Calculated properties

With BEEF-vdW, we obtain for TiNbCN in P4/mmm, No. 123 (on the lattice of ZrNbCN) a density of states N(E) averaged over approximately EF ± 0.2 eV of 0.472 states/eV per atom and an average vF of 6.068 10⁵ m/s. Calculations on Ba3NiO4 in R-3c, No. 167 with DFT-PBEsol yield a net spin moment of 0.25 μ_B/atom. With DFT-r2SCAN, we obtain for D022 VNi3 in I4/mmm (+1.5% biaxial strain in the (001) plane) a calculated electronic band gap of 0.00 eV. With DFT-r2SCAN, we obtain for monoclinic HfO2 in P21/c a Debye characteristic temperature from elastic data of 477.5 K. In the lab, it shows a Debye temperature of 484 K (polycrystal, from elastic constants, from sonic-resonance elastic moduli). Calculations on Bi4Se2S in R-3m with HSE06+D3(BJ) yield a volume per atom of 28.0 Å^3/atom. With DFT-PBEsol, we obtain for BaSrHf2O6 in R3, No. 146 (at 5 GPa) (remark: without LO-TO splitting) a maximum zone-center phonon frequency (no LO-TO splitting) of 690 1/cm. With PET-OMat-S (machine-learned potential), we obtain for MgSnO3 in P21/m, No. 11 a volume per atom of 13.6 Å^3/atom. With PET-OMat-S (machine-learned potential), we obtain for Pd2AgZn in P4/mmm, No. 123 a softest optical mode frequency at q = 0 (negative if unstable) of 108.1 1/cm. With DFT (LDA), we obtain for PbTe3 in P4/mmm a volume per atom of 31.8 Å^3/atom. With r2SCAN+rVV10, we obtain for r-BN (at 3 GPa) a (V − V0)/V0 of -5.732 %. With MACE-MPA-0 (machine-learned potential), we obtain for RbBaSb in P63/mmc (remark: without LO-TO splitting) a maximum zone-center phonon frequency (no LO-TO splitting) of 102 1/cm. With PET-OMat-S (machine-learned potential), we obtain for cubic Mn2FeGa (-3% biaxial strain in the (001) plane) a volume per atom of 11.8 Å^3/atom. With optB88-vdW, we obtain for Ca2AgGa in P4/mmm, No. 123 (remark: doubtful) an average vF of 5.267 10⁵ m/s. With HSE06+D3(BJ), we obtain for Bi4SOSe2Cl4 in Cm, No. 8 (+4.5% uniaxial strain along [001]) a calculated electronic band gap of 2.17 eV. With DFT-PBEsol, we obtain for Sr3CaRh6Zn2 in R3m a speed of sound (longitudinal, polycrystalline) of 4.454 km s⁻¹, a polycrystalline shear wave velocity of 2.185 km s⁻¹ and a Debye characteristic temperature from elastic data of 277.5 K. With DFT-r2SCAN, we obtain for ReB3 in R-3m, No. 166 a density of states N(E) averaged over approximately EF ± 0.2 eV of 0.325 states/eV per atom. Calculations on Ga4B2As3Sb3 in P3m1, No. 156 with N12 yield an arithmetic mean of the Voigt and Reuss shear moduli of 40.53 GPa, a VRH Young's modulus of 100.8 GPa, an elastic stiffness c11 of 111.9 GPa, an elastic stiffness c12 of 38.44 GPa, an elastic stiffness c13 of 33.29 GPa and an elastic stiffness c33 of 163.1 GPa. With DFT-r2SCAN, we obtain for CaO2 in Pna21, No. 33 (-2% biaxial strain in the (001) plane) (remark: without LO-TO splitting) a maximum zone-center phonon frequency (no LO-TO splitting) of 891 1/cm. With DFT-PBEsol, we obtain for Ga2AlAsSb2 in P3m1, No. 156 (+2.25% uniaxial strain along [0001], other dimensions held) a softest optical mode frequency at q = 0 (negative if unstable) of 44.57 1/cm. Calculations on BeNbOsGa in F-43m, No. 216 with PET-MAD-S 1.6+D3(BJ) (machine-learned potential) yield an arithmetic mean of the Voigt and Reuss shear moduli of 68.70 GPa, a VRH Young's modulus of 185.2 GPa, an elastic stiffness c11 of 250.8 GPa, an elastic stiffness c12 of 179.0 GPa, an elastic stiffness c44 of 105.9 GPa and a Poisson's ratio from the Hill-averaged bulk and shear moduli of 0.348. Calculations on BiSeBr in P21/m, No. 11 with DFT (LDA) yield a volume per atom of 29.6 Å^3/atom. Calculations on Rb6Te2SeS in P3, No. 143 with DFT-r2SCAN yield a density ρ of 3.503 g/cc, an average nearest-neighbour interatomic distance of 3.236 Å, a unit-cell parameter a of 9.162 Å, a unit-cell parameter c of 5.732 Å and an average distance from the Rb site to the atoms in its nearest-neighbour shell of 3.942 Å. Calculations on Hf2Sn in I4/mcm, No. 140 (on the lattice of Hf2Ge) with HSE12+SOC yield a calculated electronic band gap of 0.00 eV. Calculations on AgIO3 in R3m, No. 160 with DFT-HSE06 yield a calculated direct band gap of 3.316 eV. In the lab, AgIO3 (Pca21) shows a band gap of 3.4 eV (approximate value). With AM05, we obtain for BaAgCuZn in R3m, No. 160 an E_f of -0.07 eV/atom. With TASK, we obtain for TiP in Fm-3m, No. 225 a calculated electronic band gap of 0.00 eV. With DFT-r2SCAN, we obtain for c-In2O3 (remark: without LO-TO splitting) a maximum zone-center phonon frequency (no LO-TO splitting) of 620 1/cm. As measured, In2O3 (Ia-3) has a highest zone-centre phonon of 636 cm⁻¹ (at 10 K, by Raman spectroscopy, on a single crystal). Calculations on YFI2 in P63/mmc, No. 194 with rVV10 yield a calculated direct band gap of 2.491 eV. Calculations on Nb2V2CN3 in Pm, No. 6 with DFT-r2SCAN yield a density of states N(E) averaged over approximately EF ± 0.2 eV of 0.493 states/eV per atom. Calculations on Au2MgZn in P4/mmm with DFT-r2SCAN yield an E_f of -0.42 eV/atom. Calculations on SrSnSSe in P4/mmm, No. 123 with DFT-r2SCAN yield an E_f of -1.38 eV/atom. Calculations on Heusler NbCo2Al in Fm-3m, No. 225 with DFT-r2SCAN yield a net spin moment of 0.50 μ_B/atom. Experimentally, NbCo2Al (Fm-3m) has a saturation moment per atom of 0.3375 μB.